Simulation summary

NiAl (space group Pm-3m), (6 -1 1) surface, unreconstructed, vicinal to Al-ended (100), second lowest-energy edge termination in PBEsol at midway chemical potentials, whose least coordinated atom is Al with 6 neighbours, stoichiometric / RPBE on rescaled PBEsol geometries (remark: not checked against measurements) / WF: 3.9 eV
bare Ni(100) surface / r2SCAN on r2SCAN+rVV10 geometries / WF: 5.0 eV
Au (space group Fm-3m), (111) surface, 16.7 Å slab, relaxed in the 1×1 cell, cut between atomic planes 2.38 Å apart / r²SCAN / WF: 5.2 eV [observed: work function 5.6 eV (fcc, (111) face, photoyield)]
bare TiN(100) / r2SCAN+rVV10 / WF: 2.8 eV